According to r²SCANh, LaSe₂ (P2₁/c) has a calculated largest spacing between adjacent energy levels near the Fermi level of 0.972 eV and a calculated energy gap between occupied and unoccupied states of 0.972 eV. Measurements on LaSe2 (P21/c) find a band gap of 1.06 eV (film, optical transmission). According to HSEsol, V₃C₂Si (P6₃/mmc) has an average DOS within approximately ±0.4 eV of the Fermi level of 0.501 states/eV per atom. At the TM level, a neutral N vacancy in Sr3RhN3 (P63/m) (28-atom cell, from the pure elements) (remark: doubtful: it includes the strain energy of another functional's geometry) shows a defect formation energy of 1.16 eV. According to PET-OMat-S (machine-learned potential), the (11-20) surface of ordered Cd₀.₆Hg₀.₄Se (R3m) (d_slab = 8.6 Å) has a surface energy of 0.20 J/m2. At the GGA-PBEsol level, the (101) surface of Hf₃Mn₂Ir (P4/mmm) (d_slab = 12.0 Å) shows an average DOS within approximately ±0.2 eV of the Fermi level of 0.644 states/eV per atom, a spin polarisation of the electronic states near the Fermi level of -16.58 % and a largest atomic spin magnetic moment of 3.885 μB. According to GGA-PBEsol, RhCu5 (C2/m) has a formation energy from the elements of 0.03 eV per atom. According to GGA-PBEsol, silicon-site gallium (Ga_Si) (5-fold site) in YIrSi₃ (I4mm) (1 in every 15 substituted) has a ΔE_sub of 0.35 eV. According to MS-PBEl, the (100) surface of Ti₆C₂N (P4₂/mnm) (d_slab = 9.9 Å) (remark: doubtful: it includes the strain energy of another functional's geometry) has a surface energy of 2.79 J/m2. At the GGA-PBEsol level, a neutral niobium monovacancy (V_Nb) (site 1 of 2) in Nb₅MoSn₂ (P-4m2) (32-atom simulation cell, with respect to the elemental phases) shows a defect formation energy of 2.78 eV. According to r²SCAN+D3(BJ)-ATM, the (101) surface of ZrV2Ga4 (I4/mmm) (12.0 Å film) has a work function Φ of 4.68 eV. At the MVS level, Sb substituting for Si in CaAlSiO4F (C2/c) (1 in 4) shows a calculated largest spacing between adjacent energy levels near the Fermi level of 2.806 eV and a calculated energy gap between occupied and unoccupied states of 1.010 eV. At the r²SCAN level, boron-site gallium (Ga_B) in Hf₂Ru₆B (Fm-3m) (1 in every 4 substituted) shows a cell length a of 8.082 Å, a mean distance between the dopant and its 6 nearest neighbours of 2.342 Å and a relative variation of the volume per atom of 3.114 %. At the PET-OMat-S (machine-learned potential) level, a neutral Nb vacancy in Ti2NbZn (P4/mmm) (32-atom cell, from the pure elements) shows a defect formation energy of 1.79 eV. At the vdW-DF3-opt2 level, V3SiC (Pnma) shows a calculated E_gap of 0.00 eV. According to GGA-PBEsol, a neutral Ca-on-Co antisite in Ca3CoRhO6 (R-3c) (44-atom cell) (remark: doubtful: the run may have ended in a false, metastable or unconverged electronic or spin state) has an average DOS within approximately ±0.4 eV of the Fermi level of 0.458 states/eV per atom and a spin polarisation of the electronic states near the Fermi level of -40.01 %. At the rev-vdW-DF2 level, a two-dimensional structure of BiSbS₂I₂ (Pmn2₁) (2-layer) shows an electron band mass of 0.30 m₀. At the HSE12 level, a (10-11)-oriented slab of Rb₂HfCl₆ (~12 Å thick ({111} of the parent cubic lattice), outermost Rb replaced by K) (remark: doubtful: the cells may differ in a second way, such as a distortion that only some of them made, so their differences needn't come from the stated change) shows a valence band maximum below the vacuum level of 8.49 eV. At the r²SCAN level, a neutral fluorine monovacancy (V_F) (4-fold site) in FeAg₃F₇ (Cmmm) (33-atom simulation cell, with respect to the elemental phases) (remark: not the ground state) shows a defect formation energy of 2.11 eV. At the r²SCAN level, the (100) surface of CaPt₂Ga₂ (P4/nmm) (d_slab = 8.2 Å) shows a work function Φ of 3.82 eV. According to GGA-PBEsol, ZnCu (Fd-3m) has a bulk modulus K of 135 GPa. In the lab, ZnCu (Pm-3m) shows a bulk modulus of 116.2 GPa (298 K, adiabatic). According to PET-OMat-S (machine-learned potential), Mn₃N (P-6m2) has a cell volume per atom of 9.3 Å³/atom. According to PET-MAD-S 1.6 (machine-learned potential), a neutral yttrium monovacancy (V_Y) in YPo (Fm-3m) (32-atom supercell, Y-rich conditions) has a defect formation energy of -0.61 eV. According to DFT-LDA, Ir8AgPtCu2 (Imm2) has an average DOS within approximately ±0.4 eV of the Fermi level of 1.235 states/eV per atom. According to r²SCAN, phosphorus-site arsenic (As_P) in LiZnPO₄ (I-4) (1 in every 5 substituted) has a cell length a of 4.730 Å, a cell parameter along the c axis of 7.493 Å, a mean distance between the dopant and its 4 nearest neighbours of 1.698 Å and a relative variation of the volume per atom of 1.809 %. At the r²SCAN+SOC level, the (010) surface of CaPtGa₂ (Cmcm) (d_slab = 10.1 Å) shows a surface energy of 0.88 J/m2. At the HISS level, the (110) surface of Ir₅CoAl₄ (P4/mmm) (d_slab = 6.3 Å) shows a work function Φ of 5.02 eV. At the AM05 level, a neutral copper monovacancy (V_Cu) (site 4 of 5) in AuCu₇Sn₈ (P2/m) (32-atom simulation cell, with respect to the elemental phases) (remark: doubtful: it includes the strain energy of another functional's geometry) shows a defect formation energy of 0.59 eV. At the GGA-PBEsol level, neutral interstitial boron (Bᵢ) in Pd₇B₃ (P6₃mc) (40 atoms per supercell) shows an average DOS within approximately ±0.4 eV of the Fermi level of 0.338 states/eV per atom. At the rev-vdW-DF2 level, a neutral Ge vacancy (site 2 of 8) in Ge8S3Se4Te (Cm) (48-atom cell, from the pure elements) (remark: doubtful: it includes the strain energy of another functional's geometry) shows a defect formation energy of 0.51 eV. According to r²SCAN, a neutral silver monovacancy (V_Ag) in AgCuAl₆ (Fm-3m) (32 atoms per supercell) (remark: doubtful) has an average DOS within approximately ±0.4 eV of the Fermi level of 0.363 states/eV per atom. At the HSE level, the (100) surface of Mg₃Ag₃Zn₂ (Immm) (d_slab = 6.7 Å) shows a calculated E_gap of 0.00 eV. According to r²SCAN, La₂AsN (P4/mmm) has a cell volume per atom of 24.7 Å³/atom.